Computed values

| Formula | Symmetry | Theory | Volume [Å³ per atom] | experiment |
|---|---|---|---|---|
| hexagonal diplatinum silicide | - | r²SCAN | 15 | Pt2Si (I4/mmm): volume 15.49 Å³/atom (diffraction) |
| CuSn3As5 | Cm | r2SCAN+rVV10 | 25 | - |